DFT results

C₃Si₂Sn [Imm2, orthorhombic]
functional: PET-MAD-S 1.6 (machine-learned potential)
remark: without LO-TO splitting
maximum zone-center phonon frequency (no LO-TO splitting): 809 cm⁻¹

O₅Ta₂ [I4/mmm, tetragonal], pressurized to 5 GPa
functional: PBE
lattice parameter along the a axis: 5.267 Å
lattice constant c: 9.393 Å
calculated density: 5.631 g cm⁻³
mean NN distance: 1.901 Å
observed: O5Ta2 (orthorhombic) at ambient pressure: density = 8 g/cm³

ordered Sn₀.₃Ge₀.₆Si₀.₁ [R3m, rhombohedral], biaxially strained by +0.5% in the (0001) plane
functional: PBEsol
out-of-plane strain normal to (0001): -0.228 %

HfZr3O8 [C2/m], -4.5% uniaxial strain along [010], other dimensions held
functional: PBEsol
mean NN distance: 2.048 Å
minimum first-shell distance around O: 2.039 Å
maximum first-shell bond length around oxygen: 2.077 Å

KMgScN2 [P-4m2]
functional: PET-OMAD-S+D3(BJ) (machine-learned potential)
single-crystal elastic constant C11: 132.1 GPa
single-crystal elastic constant C12: 62.96 GPa
single-crystal elastic constant C13: 14.61 GPa
single-crystal elastic constant C33: 72.42 GPa
single-crystal elastic constant C44: -3.59 GPa

GeO₄Zr [I4̄m2, tetragonal]
functional: PBE
remark: doubtful
hole conductivity effective mass (directional harmonic mean): 6.454 m0

Cu [Fm-3m]
functional: PBE
electronic DOS in a window of about ±0.2 eV centered on the Fermi energy: 0.304 states/eV per atom
avg. Fermi velocity v_F: 10.89 10⁵ m/s
modulus of rigidity (Hill average): 50.67 GPa
aggregate Young's modulus Y (VRH): 135.6 GPa
single-crystal elastic constant C11: 174.4 GPa
single-crystal elastic constant C12: 122.2 GPa
observed: shear modulus = 48.3 GPa (293 K, 99.9% purity), Young's modulus = 130 GPa (fcc, 298 K), C11 = 167 GPa (fcc, 300 K, electromagnetic acoustic resonance), C12 = 121.4 GPa (fcc)

B₂NP [P6̄m2, hexagonal]
functional: PBE+D2
cell volume per atom: 12 Å³ per atom

AlN₃Sc₂ [P3̄m1, trigonal]
functional: PET-OMat-S (machine-learned potential)
formation energy from the elements: -1.7 eV per atom

CoIrSi₄ [R3̄m, rhombohedral]
functional: PBE
formation energy from the elements: -0.4 eV per atom

BaCaTi2O6 [P4/mmm], P4/mmm order with 33% unlike pairs
functional: rigid-ion Morse (force field)
energy difference ΔE with respect to the Fm3̄m ordered configuration: -19.12 meV/atom

ordered Mg₀.₁₂₅Cd₀.₁₂₅Zn₀.₇₅O [Cm, monoclinic]
functional: PBE0@PBE
calculated smallest direct gap: 3.267 eV

IIn₂P [R3m, rhombohedral]
functional: PET-OMAD-S+D3(BJ) (machine-learned potential)
remark: without LO-TO splitting
maximum zone-center phonon frequency (no LO-TO splitting): 330 cm⁻¹

willemite-II N₄Si₃, biaxially strained by +3% in the (001) plane
functional: vdW-DF-C09
strain-induced change in total energy: 18.70 meV/atom
average in-plane stress (σ_xx + σ_yy)/2 (tensile > 0): 10.38 GPa

AlAsGa₂Sb₄ [P4̄m2, tetragonal]
functional: LAK
density of states at the Fermi level: 0.099 states/eV per atom

ordered AlP₀.₅As₀.₅ [P4̄m2, tetragonal], in the unit cell of Ga₂PAs
functional: GW (G0W0 from PBE)
calculated smallest direct gap: 2.088 eV